Comparing methods with experiment: lattice constant a

### Nd4NiCd (F-43m)
| source | value | notes |
|---|---|---|
| PBE | 13.94 Å | calculated |
| expt. | 13.84 Å | Guinier powder X-ray diffraction |

### NdCuGa3 (I4mm)
| source | value | notes |
|---|---|---|
| PBEsol | 4.175 Å | calculated |
| expt. | 4.202 Å | 293 K, diffraction |
| expt. | 4.191 Å | 200 K, diffraction |

### GdAg2Si2 (I4/mmm)
| source | value | notes |
|---|---|---|
| PBEsol | 4.123 Å | calculated |
| expt. | 4.151 Å | diffraction |

### La2IrIn8 (P4/mmm)
| source | value | notes |
|---|---|---|
| r2SCAN | 4.732 Å | calculated |
| expt. | 4.703 Å | powder X-ray diffraction of In-flux-grown crystals |
| expt. | 4.706 Å | 293 K, diffraction |

### TlTaO3 (Fd-3m)
| source | value | notes |
|---|---|---|
| r2SCAN | 10.68 Å | calculated |
| expt. | 10.66 Å | X-ray diffraction |

### Hf4Al3 (P6/mmm)
| source | value | notes |
|---|---|---|
| r2SCAN | 5.325 Å | calculated |
| PBEsol | 5.31 Å | calculated |
| expt. | 5.334 Å | powder |

### Ce8Sb2S15 (I41cd)
| source | value | notes |
|---|---|---|
| LDA | 15.25 Å | calculated |
| PBEsol | 15.37 Å | calculated |
| expt. | 15.66 Å | tetragonal |
| expt. | 15.787 Å | 293 K, diffraction |

### K2TeCl6 (Fm-3m)
| source | value | notes |
|---|---|---|
| PBE | 10.38 Å | calculated |
| LDA | 9.749 Å | calculated |
| expt. | 10.16 Å | K2PtCl6 type (J1_1) |

### YbCuBi (P63mc)
| source | value | notes |
|---|---|---|
| r2SCAN | 4.608 Å | calculated |
| expt. | 4.582 Å | single crystal, 193 K, single-crystal X-ray diffraction |

### PrCo3Ga2 (P6/mmm)
| source | value | notes |
|---|---|---|
| PBE | 9.158 Å | calculated |
| expt. | 8.885 Å | HoNi2.6Ga2.4 type |

### La4Pb3 (I-43d)
| source | value | notes |
|---|---|---|
| PBEsol | 9.764 Å | calculated |
| r2SCAN | 9.924 Å | calculated |
| expt. | 9.819 Å | diffraction |

### spinel ZnAl2S4
| source | value | notes |
|---|---|---|
| PBE | 10.09 Å | calculated |
| r2SCAN | 10.01 Å | calculated |
| PBEsol | 9.975 Å | calculated |
| expt. | 9.988 Å | α, spinel |
| expt. | 9.968 Å | spinel |

### Ho8CoIn3 (P63mc)
| source | value | notes |
|---|---|---|
| PBE | 10.32 Å | calculated |
| expt. | 10.286 Å | X-ray powder diffraction |

### cubic perovskite BaIrO3
| source | value | notes |
|---|---|---|
| PBEsol | 4 Å | calculated |
| LDA | 3.961 Å | calculated |
| PBE0 | 4.007 Å | calculated |
| HSE06 | 4.012 Å | calculated |
| r2SCAN | 4.027 Å | calculated |
| expt. | 4.101 Å | diffraction |

### double perovskite Cs2NaTbCl6
| source | value | notes |
|---|---|---|
| PBEsol | 10.68 Å | calculated |
| expt. | 10.764 Å | powder X-ray diffraction |
| expt. | 10.767 Å | elpasolite (cubic K2NaAlF6 type), powder X-ray diffraction |

### η-W6Co6C
| source | value | notes |
|---|---|---|
| PBE | 10.88 Å | calculated |
| expt. | 10.897 Å | - |